Sr5ZnP4 in P1, no spin by DFT-r2SCAN → D_calc 3.39 g/cm³, E_coh 3.49 eV per atom
cotunnite HfO2, (011)-oriented surface by DFT-r2SCAN → surface energy 1.41 J/m^2
ZrNbMoS5 in No. 7 by r2SCAN+rVV10 → D_calc 4.89 g/cm³, E_hull (compound itself excluded from the hull) 13 meV atom⁻¹, E_coh 5.65 eV per atom
ordered In0.25Ga0.75N in No. 31 by DFT-r2SCAN → magnetization M 0.00 μB per atom
Pt2CrTiO6 in No. 65 by r2SCAN+U → magnetization M 0.20 μB per atom
YCuS2 in No. 62 by DFT-r2SCAN → volume per atom 20.7 Å3/atom; vs measured: volume = 21.06 Å³/atom (diffraction)
TcNi2B2 in No. 12, (20-1)-oriented surface, NSP calculation by DFT-r2SCAN → surface energy 2.45 J/m^2
Co3RhSi2 in No. 31 by DFT-r2SCAN → volume per atom 11.6 Å3/atom
Al(N3)3 in No. 148 by DFT-r2SCAN → modulus of rigidity (G) 5 GPa, Young's modulus of elasticity 13 GPa
AuGaSiO5 in No. 12 by DFT-r2SCAN → computed energy band gap 2.16 eV
CuBe2O3 in No. 131, double counting: following, bands: pbesol, kelvin: 600 by PBEsol+DMFT at 600 K → magnetic-ion character at the poorer band edge in DMFT, set to 0 if gapless or if a wide band determines the gap 37 %
Fe4CoNiPd2Al8 in No. 156 by r2SCAN+rVV10 → ΔEf -0.43 eV per atom